First-principles data

formula; symmetry; system; expt.; theory; remark; result
zinc-blende CdSe; F-43m; -; CdSe (P63mc): volume 28.05 Å³/atom (diffraction); r²SCAN+rVV10; -; volume 28.6 Å3/atom
Ag₂In₃; P3̄m1; -; -; PBE+D3(BJ); -; frequency of the lowest Γ-point optical mode (negative values denote imaginary frequencies) 49.96 cm^-1
TiLi3; Pm-3m; -; -; DFT-PBEsol; -; "density ρ 1.619 g cm⁻³; mean NN distance 2.920 Å; lattice parameter along the a axis 4.130 Å; average distance from the Li site to its 12 nearest neighbors 2.920 Å"
CdNi₂O₄; Fd3̄m; treated as non-magnetic; -; DFT-r2SCAN; -; computed E_gap 0.00 eV
CaPb₃; Pm3̄m; -; -; DFT-r2SCAN; doubtful; "N(E) within ~0.2 eV of E_F 0.481 states/eV per atom; avg. Fermi velocity v_F 4.928 10⁵ m/s"
In₂Hf₂O₇; C2/m; -; -; DFT-PBE; -; bulk modulus 109 GPa
SrCoF5; C2/c; -; -; PBE+U; -; "lattice parameter along the a axis 9.390 Å; cell parameter along the b axis 6.753 Å; unit cell dimension c 7.925 Å; angle β between the conventional lattice vectors a and c 114.9 deg"
LiVNBr; P6̄m2; under 4 GPa pressure; -; PBE+D3(BJ); -; "N(E) within ~0.2 eV of E_F 0.439 states/eV per atom; spin polarization around the Fermi energy -8.22 %; maximum atom-resolved spin moment 0.782 μB"
δ-TiH2; Fm-3m; -2.25% biaxial strain in the (110) plane; -; DFT-PBE; without LO-TO splitting; ω_max(Γ) 1358 cm^-1
SrSi₂; P6/mmm; -; -; PET-OMAD-S (machine-learned potential); -; "C44 39.76 GPa; isotropic Poisson ratio (VRH) 0.360"
ordered Mg₀.₂₅Hg₀.₂₅Zn₀.₅O; P3m1; +6.75% [0001]/[11̄00] shear strain; -; r²SCAN0; -; computed minimum direct band gap 1.960 eV
Mn5ZnO8; F-43m; -; -; DFT-PBEsol; -; total magnetic moment per atom 0.24 Bohr magnetons per atom